Calculated properties

compound & space group & theory & volume [Å³ per atom] & experimental value \\
\hline
chalcopyrite ZnSnP2 & I-42d, tetragonal & r2SCAN+rVV10 & 22 & - \\
RbLuO2 (rubidium lutetium oxide) & R-3m, rhombohedral & r2SCAN & 16 & volume = 15.98 Å³/atom (diffraction) \\
BaInGaTe4 & P4/nbm & r2SCAN+rVV10 & 36 & - \\
MgScW3N6 (magnesium scandium tungsten nitride) & P-31m, trigonal & r2SCAN & 11 & - \\
Er2MgCu2 & P4/mbm & r2SCAN & 21 & - \\
AgScP2S6 & P-31c, trigonal & HSE06+D3 & 20 & volume = 21.28 Å³/atom (diffraction) \\
Zr2Ru2PtGe2 (zirconium ruthenium platinum germanide) & P-4m2, tetragonal & r2SCAN & 17 & - \\
Pb8Zn3F22 & P21/c & r2SCAN & 15 & - \\
RbY(SO4)2 & P-3m1, trigonal & r2SCAN & 17 & - \\
ordered Rh2GeSb0.5P0.5 & Pm, monoclinic & r2SCAN & 16 & - \\
ThRu2Si2 & I4/mmm & r2SCAN & 17 & - \\
HfTeO4 & Pca21 & r2SCAN+rVV10 & 12 & - \\
CuSe (copper selenide) & P-3m1, trigonal & r2SCAN & 20 & CuSe (P63/mmc): volume = 19.31 Å³/atom (diffraction) \\
MgPt2In intermetallic & Fm-3m, cubic & r2SCAN & 17 & - \\
Li2UO4 (lithium uranium oxide) & Cmce, orthorhombic & r2SCAN & 12 & Li2UO4 (Pnma): volume = 11.73 Å³/atom (diffraction) \\
Ba2Cu3TaO6 & P63/mcm & r2SCAN & 18 & - \\
Ba2ZrSnO6 (barium zirconium tin oxide) & Fm-3m, cubic & r2SCAN & 14 & - \\
Y2PBr2 & P-3m1, trigonal & vdW-DF3-opt2 & 27 & - \\
La3Pd4 intermetallic & R-3, rhombohedral & r2SCAN+rVV10 & 23 & - \\
HgPo & Fm-3m & r2SCAN+rVV10 & 30 & volume = 30.52 Å³/atom (diffraction) \\
Pb2(BF4)F3 & Cm, monoclinic & r2SCAN+rVV10 & 15 & - \\
TbNi2BeB5 (terbium nickel beryllium boride) & Imm2, orthorhombic & r2SCAN & 9 & - \\
ThSnTe3 (thorium tin telluride) & Pnma, orthorhombic & r2SCAN+rVV10 & 34 & - \\
La2LuScO6 (lanthanum lutetium scandium oxide) & R3, rhombohedral & r2SCAN & 14 & - \\